DFT results

PET-OMAD-S (machine-learned potential) run on InGaAlN3 (space group Cc), -0.8% uniaxial strain along [010] finished: V/N = 12 Å³ per atom
rev-vdW-DF2 run on GaC (space group P63/mmc) (remark: doubtful) finished: mean Fermi velocity ⟨vF⟩ = 7.267 10⁵ m/s
r²SCAN run on hexagonal platinum telluride (PtTe) (space group P63/mmc, hexagonal) finished: density of states within about 0.2 eV of the Fermi energy = 0.522 states/eV per atom, mean Fermi velocity ⟨vF⟩ = 6.899 10⁵ m/s
LDA run on tetragonal Au (space group I4/mmm, tetragonal) finished: V/N = 17 Å³ per atom [experiment: Au (Fm-3m): volume = 16.96 Å³/atom (diffraction)]
r²SCAN run on ordered W0.5Mo0.5Se0.75S0.25Te, nanosheet, +1% biaxial strain in its plane finished: mh* (harmonic average over directions) = 5.049 m_e, E_strained − E_unstrained = 2.491 meV per atom, average in-plane stress σ2D (+ tensile, − compressive) = 1.247 N/m
MACE-MPA-0 (machine-learned potential) run on PbCaZr2O6 (space group P4/mmm) finished: formation energy per atom = -2.9 eV/atom
HSE06@PBE run on monoclinic hafnium sulfide (HfS3) (space group P21/m, monoclinic), -3% uniaxial strain along [001] finished: computed bandgap energy = 2.0 eV [experiment: unstrained HfS3 (ZrSe3 type, P21/m): optical gap = 2.8 eV (optical absorption)]
GGA-PBE run on monoclinic Pt3Ni4 intermetallic (space group Cm, monoclinic), spins alternating (010) planes (remark: doubtful) finished: density of states within about 0.4 eV of the Fermi energy = 1.849 states/eV per atom
GGA-PBEsol run on rhombohedral ordered Ga0.625Al0.375P0.5As0.5 (space group R3m, rhombohedral) finished: lattice constant a = 3.931 Å, lattice parameter c = 77.03 Å, ρ_calc = 4.122 g cm⁻³, nearest-neighbor distance averaged over all atoms = 2.393 Å, smallest first-neighbour distance of arsenic = 2.423 Å, maximum first-shell bond length around arsenic = 2.456 Å
WC run on fluorite CdF2 (space group Fm-3m, cubic), -3.6% biaxial strain in the (001) plane (remark: doubtful: it includes the strain energy of another functional's geometry) finished: E_strained − E_unstrained = 21.39 meV per atom
GW (G0W0@PBE) run on zinc-blende CdTe (space group F-43m, cubic), -0.5% uniaxial strain along [001] finished: computed bandgap energy = 1.3 eV [experiment: unstrained CdTe (zincblende, F-43m): band gap = 1.43 eV (298 K)]
PET-OMAD-S (machine-learned potential) run on rhombohedral InBP2 (space group R3m, rhombohedral) finished: frequency of the lowest Γ-point optical mode (negative values denote imaginary frequencies) = 99.58 1/cm
PBE+U run on tetragonal Ca3NiO4F (space group I4/mcm, tetragonal) finished: maximum atom-resolved spin moment = 2.040 μ_B
GGA-PBEsol run on SbBN2 (space group R3m), -2.4% biaxial strain in the (0001) plane, other dimensions held finished: computed bandgap energy = 0.0 eV
LDA run on tetragonal Ni6SbTe2 (space group I4mm, tetragonal), -1% biaxial strain in the (110) plane finished: density of states within about 0.2 eV of the Fermi energy = 0.641 states/eV per atom, E_strained − E_unstrained = 1.454 meV per atom, avg. in-plane stress (+ = tension) = -1.736 GPa
r²SCAN run on sillimanite (Al2SiO5) (space group Pnma, orthorhombic), +0.8% biaxial strain in the (100) plane finished: lattice constant a = 7.609 Å, lattice parameter b = 5.814 Å, lattice parameter c = 7.557 Å, ρ_calc = 3.219 g cm⁻³, nearest-neighbor distance averaged over all atoms = 1.681 Å, smallest first-neighbour distance of aluminum = 1.713 Å [experiment: Al2SiO5 (sillimanite, Pnma): a = 7.488, b = 7.681 Å (single crystal, 298 K, Pbnm setting, single-crystal X-ray diffraction, on the paper's own axes); unstrained Al2SiO5 (sillimanite, Pnma): density = 3.21 g/cm³]